C10H10Br4 (P21/c): calculated and measured properties

Volume
- experiment: 12.87 Å³/atom (298 K, diffraction)
- calculated, rVV10: 12.35 Å³/atom
- calculated, r2SCAN+rVV10: 12.25 Å³/atom
- calculated, r2SCAN+D3(BJ): 12.43 Å³/atom